{"compound": "InAl3N4", "space_group": "P3m1", "system": "+2% uniaxial strain along [0001]", "method": "r²SCAN", "remark": "without LO-TO splitting", "top zone-centre optical mode [cm^-1]": 818}
{"compound": "Rh3Zn2Sb", "space_group": "P-3m1, #164", "method": "HSE", "remark": "without LO-TO splitting", "top zone-centre optical mode [cm^-1]": 206}
{"compound": "3R-WS2", "space_group": "R3m, #160", "system": "applied [11-20]–[0001] shear of +2.25%", "measured": "WS2 (P63/mmc): highest zone-centre phonon = 438 cm⁻¹ (at 300 K, by infrared reflectance, on a pressed pellet)", "method": "vdW-DF-cx", "remark": "without LO-TO splitting", "top zone-centre optical mode [cm^-1]": 431}
{"compound": "Cs3F2Cl", "space_group": "P-3m1, #164", "method": "r²SCAN", "remark": "without LO-TO splitting", "top zone-centre optical mode [cm^-1]": 206}
{"compound": "tetragonal AgInS2", "system": "applied [100]–[001] shear of +4.5%", "method": "B3LYP", "remark": "without LO-TO splitting", "top zone-centre optical mode [cm^-1]": 316}
{"compound": "NbMo", "space_group": "Amm2, #38", "method": "SevenNet-0 (machine-learned potential)", "remark": "without LO-TO splitting", "top zone-centre optical mode [cm^-1]": 196}
{"compound": "RaB2H6", "space_group": "R3m", "method": "GGA-PBEsol", "remark": "without LO-TO splitting", "top zone-centre optical mode [cm^-1]": 2286}
{"compound": "K2SnWO6", "space_group": "Fm-3m", "method": "GGA-PBEsol", "remark": "without LO-TO splitting", "top zone-centre optical mode [cm^-1]": 887}
{"compound": "BeZn2S3", "space_group": "P3m1, #156", "system": "at 1 gigapascals", "method": "r²SCAN", "remark": "without LO-TO splitting", "top zone-centre optical mode [cm^-1]": 595}
{"compound": "SnB2O3F2", "space_group": "P31m, #157", "method": "rVV10", "remark": "without LO-TO splitting", "top zone-centre optical mode [cm^-1]": 946}
{"compound": "ordered Sn0.375Ge0.625", "space_group": "P-4m2, #115", "method": "GGA-PBEsol", "remark": "without LO-TO splitting", "top zone-centre optical mode [cm^-1]": 249}
{"compound": "Pb2CaMoO6", "space_group": "C2/m, #12", "method": "GGA-PBEsol", "remark": "without LO-TO splitting", "top zone-centre optical mode [cm^-1]": 756}
{"compound": "Mg4InGaAs2N8", "space_group": "Pm", "method": "r²SCAN", "remark": "without LO-TO splitting", "top zone-centre optical mode [cm^-1]": 791}
{"compound": "orthorhombic ZnCu2SiS4", "method": "r²SCAN", "remark": "without LO-TO splitting", "top zone-centre optical mode [cm^-1]": 516}
{"compound": "MgHg2SSe2", "space_group": "P3m1, #156", "method": "PET-OMat-S (machine-learned potential)", "remark": "without LO-TO splitting", "top zone-centre optical mode [cm^-1]": 218}
{"compound": "NaLiZrSe3", "space_group": "C2/m, #12", "system": "(001) biaxial strain, ε = +1.6%", "method": "PET-MAD-S 1.6 (machine-learned potential)", "remark": "without LO-TO splitting", "top zone-centre optical mode [cm^-1]": 276}